{"formula": "CuGaC4N4", "sg": "P-43m", "xc": "HSE06+BSE", "E_B of the lowest-lying direct exciton [eV]": 1.721, "lowest bright exciton energy [eV]": 3.150, "refractive index n at 589 nm with electron-hole interaction": 1.890}
{"formula": "Co1 Ge4 Ni1", "sg": "R-3m", "xc": "HSE06 hybrid DFT", "DOS near E_F (about ±0.2 eV) [states/eV per atom]": 0.199}
{"formula": "Ba1 Si1 Zn3", "sg": "R3m", "xc": "r2SCAN+SOC", "cell volume per atom [Å3/atom]": 23.0}
{"formula": "quaternary Heusler MnCoNiSn", "case": "(001) biaxial strain, ε = -0.5%", "xc": "HISS", "magnetic moment per atom [μB/atom]": 1.53, "lab value": "unstrained MnCoNiSn (F-43m): saturation moment per atom 1.2 μB (5 K, magnetisation isotherm to 50 kOe)"}
{"formula": "hcp Rh", "case": "P = 8 GPa", "xc": "r2SCAN+rVV10", "DOS near E_F (about ±0.2 eV) [states/eV per atom]": 1.534, "Drude plasma energy ħω_p averaged over directions [eV]": 8.765, "Drude plasma frequency for light polarized in the basal plane [eV]": 8.224, "free-carrier plasma energy in the c direction [eV]": 9.758, "directionally averaged resistivity–mean free path product [10⁻¹⁶ Ω m²]": 3.614, "ρλ figure of merit for basal-plane transport [10⁻¹⁶ Ω m²]": 4.433, "lab value": "Rh (Fm-3m): product of resistivity and mean free path 4.5 10⁻¹⁶ Ω m² (film, by Fuchs' model, Fuchs-Sondheimer fit of resistivity against thickness); Rh (Fm-3m) at ambient pressure: plasma energy 5.19 eV (from infrared Drude fit, optical), plasma energy 4.16 eV (from infrared Drude fit, optical)"}
{"formula": "S2 Se2 Te3 Zn7", "sg": "R3m", "xc": "HSE06 hybrid DFT", "formation energy from the elements [eV per atom]": -0.74}
{"formula": "MgYNO", "sg": "P4/mmm", "xc": "PET-OMAD-S (machine-learned potential)", "bulk modulus B_0 [GPa]": 154}
{"formula": "As3 Ba3 In2 P1", "sg": "C2", "case": "P = 3 GPa", "xc": "PET-OMat-S (machine-learned potential)", "lowest ω_opt(Γ) (< 0 if imaginary) [cm-1]": 43.30}